{"compound": "MoSeTe", "space_group": "No. 186", "system": "isolated sheet, 2L", "method": "DFT (LDA)", "calculated electronic band gap [eV]": 0.77}
{"compound": "Ba2HfZrO6", "space_group": "No. 225", "system": "vanadium at the Zr position, 14.3% V-doped", "method": "DFT-PBE", "cell length a [Å]": 8.389, "volume change per atom [%]": -1.141}
{"compound": "Hg3ZnSe2TeS", "space_group": "Pm", "method": "DFT (LDA)", "enthalpy of mixing ΔH_mix from the Pm end members Hg3ZnSe2Te2 and Hg3ZnSe2S2 [meV atom⁻¹]": 18.76}
{"compound": "Cd2MgZn3O6", "space_group": "No. 1", "method": "DFT-PBEsol", "hole effective mass (harmonic mean over directions) [mₑ]": 0.379, "enthalpy of mixing ΔH_mix from the R3 end members CdZn2O3 and CdMg2O3 [meV atom⁻¹]": -1.494}
{"compound": "Rh", "space_group": "Fm-3m", "system": "(110) surface, 5.3 Å film", "method": "DFT-PBEsol", "workfunction [eV]": 4.83, "experiment": "work function = 4.86 eV (single crystal, (110) face, recommended value from a review of measurements)"}
{"compound": "BaSrSi4 (110)", "space_group": "No. 20", "system": "13.3 Å thin film", "method": "DFT-r2SCAN", "mean NN distance [Å]": 2.646, "geometric slab thickness excluding atomic radii [Å]": 11.84, "shortest nearest-neighbor distance [Å]": 2.277}
{"compound": "InGaSeTe", "system": "neutral Se_Te defect in a sheet, cell size N_atoms = 36", "method": "BLYP", "remark": "doubtful", "ionization energy [eV]": 4.76}
{"compound": "zirconium(IV) oxide (100)", "space_group": "No. 137", "system": "5.4 Å thin film", "method": "HSE06@PBE", "calculated electronic band gap [eV]": 4.38, "experiment": "bulk ZrO2 (tetragonal, P42/nmc): band gap = 5.8 eV"}